DFT results

| crystal | symmetry | case | experiment | functional | static dielectric constant |
|---|---|---|---|---|---|
| Ca1 Mg3 Se4 | Pm-3m | - | - | DFT (PBEsol) | 20.2 |
| Al1 Ga2 In1 P4 | P-42m | - | - | DFT (PBEsol) | 12.5 |
| Al1 Ca3 Ga2 O14 Si2 Ta1 | C2 | - | - | DFT (PBEsol) | 24.3 |
| Mg5 S3 Se1 Te1 | Imm2 | - | - | r2SCAN meta-GGA | 6.7 |
| Ba1 F6 Ti1 | R-3m | +2.4% uniaxial strain along [11-20], other dimensions held | - | DFT (PBEsol) | 15.1 |
| scheelite-type SrMoO4 | I4_1/a | - | static permittivity = 9.49 (ceramic, microwave frequency) | r2SCAN meta-GGA | 9.2 |
| Ge1 K1 O5 Ta1 | C2/c | - | - | DFT (PBEsol) | 24.4 |
| LiInSSe | I212121 | +3% uniaxial strain along [100] | - | DFT (PBEsol) | 8.6 |
| Ca1 I1 O6 Rb1 Sr1 | R3 | - | - | DFT (PBEsol) | 9.3 |
| BaSiN2 | I-42d | - | - | DFT (PBEsol) | 24.5 |
| K4 O6 S1 Se1 | P3m1 | - | - | DFT (PBEsol) | 10.9 |
| Li4SrSb2 | R-3m | - | - | DFT (PBEsol) | 17.0 |
| scheelite-type ScVO4 | - | - | - | r2SCAN+D3(BJ) | 21.2 |
| As1 Br3 Zn3 | Pm | - | - | r2SCAN+D3(BJ) | 8.4 |
| zinc-blende AlN | - | -1% uniaxial strain along [110] | AlN (F-43m): static permittivity = 8.07 (film, from the ellipsometric dielectric function) | DFT (PBEsol) | 8.5 |
| Cd5 Pb1 S6 | R3 | - | - | DFT (PBEsol) | 10.8 |
| Al1 P1 S3 Se1 | P1 | - | - | r2SCAN meta-GGA | 7.2 |
| MgZn4S5 | I-4 | - | - | DFT (PBEsol) | 8.5 |
| In1 Li1 S2 | P3m1 | - | - | DFT (PBEsol) | 14.7 |
| O3 Pd1 Sr1 | C2/m | - | - | DFT (PBEsol) | 17.2 |
| Ag1 O1 Te1 | P1 | - | - | r2SCAN meta-GGA | 14.0 |
| Ge1 La2 Mo1 O8 | I-4 | - | - | r2SCAN meta-GGA | 16.5 |
| Ga1 Ge1 O3 | P-31m | -3.6% uniaxial strain along [11-20], other dimensions held | - | r2SCAN meta-GGA | 8.7 |
| CsNa2LaBr6 | R3 | - | - | DFT (PBEsol) | 6.8 |